Computed values

Formula  Symmetry  Method  Computed widest gap near the Fermi level [eV]  Computed gap between filled and empty levels [eV]  experimental value
rhombohedral Ga₂AlN₃  #146  DFT (PBE)  2.415  2.415  Ga2AlN3 (alloy, P63mc): band gap 4.09 eV (film, photoluminescence peak)